## tantalum disulphide, 2D sheet, two stacked monolayers, same orientation, sulfur over hollow sites
optB88-vdW results
density of states within about 0.2 eV of the Fermi level: 0.795 states/eV per atom
binding energy of the two layers: 0.483 J/m²

## stannic sulfide, 2D sheet, parallel-stacked bilayer with S directly above non-interfacial S
revPBE+D3 results
theoretical smallest direct gap: 1.732 eV

## InAlPBr (space group Pm), 4/4 superlattice
DFT (PBEsol) results
energy of formation: -0.3 eV/atom

## NbTaHfC₃ (space group P3m1)
DFT (PBEsol) results
volume: 11 Å³/atom

## HfSTe, sheet, two layers, turned 180°, Te over S
PBE+D3(BJ) results
remark: doubtful
work function: 4.8 eV

## ZnCd₂S₂Te (space group Imm2)
DFT (PBE) results
mean electron mass: 0.09 m_e

## SnCs₂Br₃Cl₃ (space group R3m), 1/1 superlattice
DFT (PBEsol) results
volume: 33 Å³/atom

## Ru4Zn2SnGe (space group P4/mmm), 3 + 3 superlattice
optB88-vdW results
density of states within about 0.4 eV of the Fermi level: 1.001 states/eV per atom

## Ga₂SeS, 2D sheet
PBE+D3(BJ) results
remark: doubtful
electron affinity: 3.7 eV

## Pd2GeSi (space group Pmn21)
DFT (PBE) results
density of states within about 0.4 eV of the Fermi level: 0.283 states/eV per atom

## aluminium
LAK results
density of states within about 0.4 eV of the Fermi level: 0.341 states/eV per atom
Drude plasma energy (mean over directions): 12.33 eV
resistivity times mean free path, ρλ (mean over directions): 5.467 10⁻¹⁶ Ω m²
experiment: plasma energy = 14.76 eV (Drude parameter), product of resistivity and mean free path = 7.6 10⁻¹⁶ Ω m² (single crystal, by Fuchs' model, residual resistivity against thickness)

## Al₂GaIn₃Sb₆ (space group P-4m2)
DFT (PBEsol) results
lattice constant a: 4.488 Å
lattice constant c: 18.89 Å
density: 5.230 g/cm³
mean distance to the nearest neighbour: 2.712 Å
mean distance from Sb to its 4 nearest neighbours: 2.743 Å

## TaHfSr₂O₆ (space group P4/mmm), 1/1 superlattice
DFT (PBEsol) results
bulk modulus: 187 GPa

## hafnium(IV) selenide, 2D sheet, 180°-twisted bilayer with Se directly above non-interfacial Se
HSE06+D3(BJ)-ATM results
remark: doubtful
ionization energy: 5.9 eV

## BAlSb₂ (space group P3m1)
PET-OMat-S (machine-learned potential) results
volume: 24 Å³/atom

## TiCrCoNiSb2 (space group R3m), 1 + 1 superlattice
r2SCAN meta-GGA results
remark: doubtful: it includes the strain energy of another functional's geometry
energy of formation: -0.4 eV/atom